Simulation summary

Compound, Space group, Case, measured, Method, Remark, Cell volume per atom [Å³ per atom]
CrKO2, #12, -, CrKO2 (R-3m): volume 11.97 Å³/atom (diffraction), PET-OMat-S (machine-learned potential), -, 12.7
Fe2O6SrZr, #44, -, -, MACE-MPA-0 (machine-learned potential), -, 12.0
MoSe6TaV2, #146, (0001) plane strained biaxially by +1.5%, -, PBE, doubtful, 20.7
AuC6, #191, P = 12 GPa, -, PET-OMAD-S (machine-learned potential), -, 9.9
BaO6PbTi2, #123, -, -, SevenNet-l3i5 (machine-learned potential), -, 12.8
AgGaH4O4, #10, -, -, PBE+D3(BJ), -, 9.2
TiSi3O8, R-3m, -1.5% biaxial strain in the (11-20) plane, -, PBEsol, -, 18.5
Mo3N4W, #186, P = 2.5 GPa, -, r2SCAN, -, 10.0
Cl2Cu, #225, -, Cl2Cu (C2/m): volume 21.92 Å³/atom (diffraction), PBE+D4, -, 18.9
MgO8Zn7, #8, +2% uniaxial deformation along [100], -, PBEsol, -, 11.9
BaClF, #129, -, volume 23.56 Å³/atom (diffraction), PW91, -, 24.0
MoW, #65, -, -, PBEsol, -, 15.5
AlC2NbTi2, #156, P = 3 GPa, -, SevenNet-0 (machine-learned potential), -, 12.9
Cd3Hg2Te5, #160, -, -, PET-OMat-S (machine-learned potential), -, 36.6
Ge, #63, -, "Ge (Fd-3m): volume 22.63 Å³/atom (298 K, diffraction)", PBE, -, 26.1
MoN2Zr, #187, -, -, SevenNet-0 (machine-learned potential), -, 10.9